Calculated properties

| formula | experiment | theory | atomic volume [Å³ per atom] |
|---|---|---|---|
| ST12 germanium | volume = 20.45 Å³/atom (diffraction) | hybrid DFT (HSE06) | 21 |